Simulation summary

BaZn2P2 in I4/mmm by r2SCAN => volume 21 Å³ per atom [lab value: volume = 21.37 Å³/atom (diffraction)]
GeSb₄Se₄ in P3̄m1, No. 164 by r2SCAN => volume 29 Å³ per atom
barium tungsten molybdenum oxide Ba₆WMo₃O₁₈ in R3, No. 146 by HSE06 => volume 15 Å³ per atom
LaBi7Si8O28 in C2 by r2SCANh => volume 14 Å³ per atom
MgAl₂Po₄ in P3̄m1, No. 164 by r2SCAN+rVV10 => volume 34 Å³ per atom
bismuth tin sulfide Bi₂Sn₂S₅ in Pnma, No. 62 by r2SCAN+rVV10 => volume 25 Å³ per atom
chalcopyrite MgSiSb₂ by r2SCAN+rVV10 => volume 30 Å³ per atom
Cr5Te4Se4 in C2/m by r2SCAN => volume 23 Å³ per atom
Pd-Al compound Pd₄Al in P2₁3, No. 198 by r2SCAN+rVV10 => volume 15 Å³ per atom
Ag₁₆Cd₈PdSi₇O₃₂ in P1, No. 1 by r2SCAN => volume 13 Å³ per atom
strontium lead oxide SrPbO₂ in C2/c, No. 15 by r2SCAN => volume 18 Å³ per atom
Cu16Zn7CrSn8S32 in C2 by r2SCAN => volume 20 Å³ per atom
Th₅AsS₄ in Immm, No. 71 by r2SCAN => volume 24 Å³ per atom
mercury cadmium selenide Hg₂CdSe₃ in Cc, No. 9 by r2SCAN => volume 29 Å³ per atom
Hg₄MnTe₄S in I4̄, No. 82 by r2SCAN+rVV10 => volume 32 Å³ per atom
Ba2NiSn6 in P-3m1 by r2SCAN => volume 29 Å³ per atom
tantalum vanadium nickel carbide Ta₆V₃Ni₃C₂ in Imm2, No. 44 by r2SCAN => volume 13 Å³ per atom
dysprosium nickel antimonide Dy₂NiSb₄ in P4̄m2, No. 115 by r2SCAN+rVV10 => volume 24 Å³ per atom
Lu-Ni-Ag compound Lu₂NiAg in P4/mmm, No. 123 by r2SCAN => volume 20 Å³ per atom
Ag₂MgGeS₄ in Pc, No. 7 by r2SCAN => volume 22 Å³ per atom
yttrium aluminum vanadium oxide Y₂AlVO₆ in P2₁/c, No. 14 by r2SCAN => volume 11 Å³ per atom
Rh-Zn-Sn compound Rh₂Zn₃Sn₂ in P6₃/mmc, No. 194 by r2SCAN => volume 17 Å³ per atom
Ba-Cu compound BaCu in P6₃/mmc, No. 194 by r2SCAN+rVV10 => volume 35 Å³ per atom
Cs₁₆Ag₈YSc₇Br₄₈ in Fm3̄m, No. 225 by HSEsol => volume 33 Å³ per atom
Mn3Ga2O8 in C2/m by r2SCAN => volume 11 Å³ per atom
potassium indium oxide KInO in C2/m, No. 12 by optB86b-vdW => volume 22 Å³ per atom
stibioclaudetite (SbAsO₃) by r2SCAN+D4 => volume 16 Å³ per atom [lab value: volume = 16.33 Å³/atom (diffraction)]
potassium sodium gallium arsenide K₂NaGaAs₂ in Ibam, No. 72 by r2SCAN+rVV10 => volume 27 Å³ per atom [lab value: volume = 27.31 Å³/atom (diffraction)]
spinel MnO₂ by r2SCAN => volume 11 Å³ per atom [lab value: MnO2 (P42/mnm): volume = 9.24 Å³/atom (diffraction)]
Al₂GeTe in I4̄2d, No. 122 by r2SCAN+rVV10 => volume 26 Å³ per atom
silver magnesium gallium telluride AgMgGaTe₃ in C222₁, No. 20 by r2SCAN+rVV10 => volume 31 Å³ per atom
vanadium tungsten selenide VWSe₄ in Pmmn, No. 59 by r2SCAN+rVV10 => volume 21 Å³ per atom